Compound, Symmetry, Case, experiment, Functional, Remark, Result
Sn₂S₂SeTe, No. 156, under -0.75% of biaxial strain in the (0001) plane (on the ordered crystal's own axes), -, PBE+D3(BJ), -, a 3.764 angstrom; length of lattice vector c 12.21 angstrom
HfC, No. 194, "neutral Hf vacancy defect, 32-atom cell", -, DFT (PBE), -, average displacement of first-nearest-neighbor atoms away from the defect site 0.145 angstrom; max. displacement of host atoms 0.149 angstrom
CaCl₂, No. 225, "(111) face, 7.6 Å film", "bulk CaCl2 (Pnnm): band gap 10.5 eV (single crystal, XPS and quantum yield)", DFT-LDA, -, calculated min. direct gap 5.116 eV
InCu₂AlO₄, No. 164, "neutral O vacancy defect (next to 3 Al and 1 Cu), 32-atom cell", -, DFT (PBE), -, calculated largest gap near EF 0.552 eV; calculated HOMO-LUMO energy gap ΔEHL 0.552 eV
HgK₂O₂, No. 139, "(100) face, 5.8 Å film", -, revPBE+D3(BJ), -, calculated band gap Eg 0.49 eV
HfTiSi4, Amm2, "neutral Si vacancy (next to 2 Hf, 6 Si and 2 Ti), under -2.4% of biaxial strain in the (010) plane (on the ordered crystal's own axes), 30-atom cell", -, DFT (PBE), -, D(E) averaged from about 0.4 eV below to about 0.4 eV above EF 0.304 states/eV per atom
beta-Co, -, "(110) face, 4.9 Å film", -, DFT (PBEsol), -, D(E) averaged from about 0.2 eV below to about 0.2 eV above EF 1.166 states/eV per atom; DOS spin polarization near EF -70.52 %; largest on-site spin moment 1.797 Bohr magnetons
ordered MoS₁.₅Se₀.₅, No. 156, "substitutional F on the S site (site 2 of 3), 1 in 12", -, PBE+D3(BJ), -, a 3.170 angstrom; length of lattice vector c 12.20 angstrom; mean dopant-site bond length (CN = 3) 2.290 angstrom; relative change in mean atomic volume -0.924 %
CoFe₄, No. 87, "(110) face, 13.5 Å film", -, DFT (PBE), -, magnetic moment per atom 2.47 Bohr magnetons per atom
Mg₃Pb₂SnSe₆, No. 12, "(010) face, 12.4 Å film", -, DFT (PBEsol), -, calculated min. direct gap 0.743 eV
OsSi, No. 146, "neutral Si vacancy defect (4-fold site), under +1% of biaxial strain in the (111) plane, 32-atom cell, Si-rich", -, DFT (PBEsol), -, E_form 2.93 eV
BiLi₃, No. 194, "(0001) face, 8.5 Å film", bulk BiLi3 (Fm-3m): band gap 0.7 eV (thermal gap), DFT (PBE), -, calculated band gap Eg 0.89 eV
Hf₃S₅Se, No. 156, "substitutional Cl on the S site (site 1 of 5), 1 in 20", -, DFT (PBE), doubtful: it includes the strain energy of another functional's geometry, substitution energy E_sub 0.13 eV
Cu3TaSe2S2, Cmm2, -, -, WC, -, calculated band gap Eg 1.65 eV
AlB2P3, Cmc21, "Si substituting for Al, 1 in 12", -, DFT (PBE), -, substitution energy E_sub 1.37 eV
Ti₂SnPb₃O₉, No. 1, "neutral O vacancy defect (site 2 of 6), 45-atom cell, from the pure elements", -, r2SCAN+rVV10, -, E_form 3.66 eV
W₂MoO₉, No. 65, -, -, DFT (PBEsol), -, mean interatomic distance between molybdenum and its 6 nearest neighbouring atoms 1.897 angstrom
Al₂RhRu, No. 123, "(110) face, 4.2 Å film", -, BLYP, -, work function φ 4.39 eV
Bi₂ZnO₆, No. 31, -, -, r2SCAN meta-GGA, -, cell volume per atom 13.3 Å³ per atom
double perovskite TaYBa₂O₆, No. 225, "(110) face, 9.0 Å film", -, MACE-MPA-0+D3(BJ) (machine-learned potential), -, specific surface energy 1.60 J m⁻²
CdHf, No. 129, -, -, PET-MAD-S 1.6 (machine-learned potential), -, cell volume per atom 21.2 Å³ per atom
Al₂GaN₃, No. 8, "neutral Al vacancy defect (site 4 of 4), 36-atom cell, from the pure elements", -, SevenNet-l3i5 (machine-learned potential), -, E_form 9.55 eV
MoSTe, -, "substitutional P on the S site in a sheet, 8.33% P", -, HSE06 hybrid DFT, doubtful, conduction band minimum below the vacuum level 4.10 eV
ordered Ge₀.₂₅Sn₀.₇₅, No. 10, -, -, DFT (PBEsol), -, D(E) averaged from about 0.4 eV below to about 0.4 eV above EF 0.119 states/eV per atom
Cu₂AgCo, No. 123, "(110) face, 5.7 Å film", -, PET-OMat-S (machine-learned potential), -, specific surface energy 1.36 J m⁻²
C14 SrMg2, P63/mmc, "(10-10) surface, 5.6 Å film", -, DFT (PBE), doubtful: it includes the strain energy of another functional's geometry, specific surface energy 0.52 J m⁻²
ScInO3, R3c, -, -, DFT (PBEsol), -, a 5.410 angstrom; length of lattice vector c 14.44 angstrom
NiPtSi₂, No. 31, "(100) face, 5.3 Å film", -, RPBE, doubtful: it includes the strain energy of another functional's geometry, specific surface energy 1.40 J m⁻²
KNaLi2Se2, P4mm, "Sb substituting for Se (site 1 of 2), 1 in 8", -, PW91, -, total magnetic moment per cell 1 Bohr magnetons; largest on-site spin moment 0.587 Bohr magnetons
mohite (SnCu₂S₃), -, "(010) face, 17.4 Å film", -, DFT (PBE), -, specific surface energy 0.39 J m⁻²
delafossite InCuO₂, No. 166, -, "a = 3.29, c = 17.39 Å (3-layer polytype, powder)", DFT (PBE), -, a 3.360 angstrom; length of lattice vector c 17.47 angstrom
GaAl₂In₃N₆, No. 8, "substitutional S on the N site (site 4 of 4), 1 in 24", -, DFT (PBEsol), doubtful, substitution energy E_sub 1.27 eV